r2SCAN+SOC gives Ga6Te3SeS2 [No. 8] a calculated widest band gap in the vicinity of the Fermi level of 1.429 eV and a calculated energy of the lowest unoccupied state relative to the highest occupied state of 1.429 eV. r2SCAN+rVV10 gives a neutral Co vacancy (VCo) in MnCo2Si [No. 123] (pure-element reservoirs, 32-atom supercell) a defect formation energy of 1.92 eV. DFT-LDA gives a neutral Ca vacancy (3-fold site) in Ca5Bi3 [P63/mcm] (32-atom cell, Ca-rich) (remark: doubtful: it includes the strain energy of another functional's geometry) a defect formation energy of 1.65 eV. In the lab, Nb (Im-3m) shows a volume of 18.56 Å³/atom (diffraction). DFT-LDA gives Nb [Im-3m] a cell volume per atom of 17.2 Å³/atom. MN15 predicts that a neutral O vacancy (next to 2 Ta and 1 Ti) in MgTiTa2O8 [C2] (48-atom cell) (remark: doubtful) has a calculated widest band gap in the vicinity of the Fermi level of 3.103 eV. HSE06 hybrid DFT gives Rh substituting for Nb (12-fold site) in Nb5Te4 [I4/m] (1 in 15) (remark: doubtful: the cells may differ in a second way, such as a distortion that only some of them made, so their differences needn't come from the stated change) a near-Fermi-level density of states (DOS, window half-width ≈ 0.4 eV) of 0.227 states/eV per atom. DFT (PBEsol) gives a neutral Al-on-In antisite (AlIn) (site 1 of 2) in In2GaAl2As5 [No. 44] (pure-element reservoirs, 30-atom supercell) a defect formation energy of -0.51 eV. evGW@r2SCAN predicts that a neutral Te vacancy (VTe) (site 1 of 4) in Mg3Zn5Se4Te4 [No. 6] (32-atom supercell) has a calculated widest band gap in the vicinity of the Fermi level of 2.553 eV and a calculated energy of the lowest unoccupied state relative to the highest occupied state of 2.553 eV. r2SCAN meta-GGA predicts that a neutral Sn vacancy (VSn) in AgInSn [No. 10] (24-atom supercell) has a near-Fermi-level density of states (DOS, window half-width ≈ 0.4 eV) of 0.371 states/eV per atom. DFT-LDA predicts that a neutral Si vacancy (VSi) in Sr5Si2Bi [No. 140] (pure-element reservoirs, 32-atom supercell) (remark: doubtful: it includes the strain energy of another functional's geometry) has a defect formation energy of 2.29 eV. HSE06 hybrid DFT gives the Ti4CrGe3(101) surface [No. 140] (8.8 Å slab) a near-Fermi-level density of states (DOS, window half-width ≈ 0.2 eV) of 0.557 states/eV per atom. rVV10 predicts that W2Sn2Te5S3 [P1] has a near-Fermi-level density of states (DOS, window half-width ≈ 0.4 eV) of 0.507 states/eV per atom, a G_Hill of 10.16 GPa, a VRH Young's modulus of 27.09 GPa, a highest phonon frequency at q = 0 for the cell used in the calculation of 325.6 cm^-1, a mixing energy relative to WSnTe4 and WSnS4 in the Cm structure of -10.27 meV atom⁻¹ and a Poisson's ratio (Voigt–Reuss–Hill average) of 0.333.